rutile GeO2 in #136, at a (001) biaxial strain of -2%
functional: PBEsol
calculated maximum gap around the Fermi energy: 1.350 eV
calculated ε(lowest unoccupied) − ε(highest occupied): 1.350 eV
expt.: unstrained GeO2 (rutile, P42/mnm): band gap 4.68 eV

Sb2Te3 in Immm, neutral Sb vacancy (site 2 of 2), 30-atom cell
functional: PBEsol
average outward displacement of the defect's nearest neighbors: 0.039 angstrom
maximum host-atom displacement Δr_max: 0.103 angstrom

Bi2Ga2InSb in #156, neutral Sb vacancy, 24 atoms per supercell
functional: PBEsol
D(E) averaged from about 0.4 eV below to about 0.4 eV above EF: 0.312 states/eV per atom

CdMgTe2 in #156, neutral Mg vacancy, 36 atoms per supercell
functional: r2SCAN
average outward displacement of the defect's nearest neighbors: -0.126 angstrom
maximum host-atom displacement Δr_max: 0.257 angstrom

CuLaOSe in #129, (100)-oriented surface, 4.1 Å thin film
functional: PBEsol
calculated smallest direct gap: 1.163 eV
expt.: bulk CuLaOSe (P4/nmm): band gap 2.8 eV (powder, diffuse reflectance absorption edge)

Cr3MoO8 in #6, N-for-O substitution (site 1 of 8), 12.5% N doping
functional: optB88-vdW
D(E) averaged from about 0.4 eV below to about 0.4 eV above EF: 0.337 states/eV per atom
spin polarization around the Fermi energy: 57.65 %
cell spin magnetic moment: 6.631 Bohr magnetons
maximum local spin moment: 2.396 Bohr magnetons

face-centered cubic Ac
functional: PBEsol
D(E) averaged from about 0.4 eV below to about 0.4 eV above EF: 1.628 states/eV per atom

zinc-blende CdSe in F-43m
functional: LDA
remark: doubtful: it includes the strain energy of another functional's geometry
ΔHf: -0.5 eV per atom
expt.: CdSe (α, P63mc): formation enthalpy -136.6 kJ/mol (298.15 K, emf)

Al2LaO6Y in #155
functional: PBE
ΔHf: -3.3 eV per atom

AlInO3 in #155
functional: MACE-MPA-0 (machine-learned potential)
bulk modulus: 186 GPa

Al2RhRu in #123
functional: SevenNet-0 (machine-learned potential)
average volume per atom: 14 Å^3/atom

CrCsF4 in #189
functional: HSE03
calculated band gap Eg: 4.1 eV

FeI2 in #164, Ag-for-Fe substitution, 25% Ag doping
functional: LDA
D(E) averaged from about 0.4 eV below to about 0.4 eV above EF: 1.099 states/eV per atom
spin polarization around the Fermi energy: -52.51 %
cell spin magnetic moment: 12.75 Bohr magnetons
maximum local spin moment: 3.483 Bohr magnetons

BiGeSbTe4 in #160, two-dimensional (2D) nanosheet, 2-layer slab
functional: rev-vdW-DF2
calculated band gap Eg: 0.5 eV
expt.: bulk BiGeSbTe4 (trigonal, R-3m): band gap 0.2 eV

K2O4W in #12, neutral K vacancy (site 2 of 2), 28-atom supercell, referenced to the pure elements
functional: PBEsol
defect formation enthalpy ΔHf: 5.2 eV

WMoSTe3 in C2/m
functional: r2SCAN
hole effective mass (harmonic mean over directions): 1.441 m_0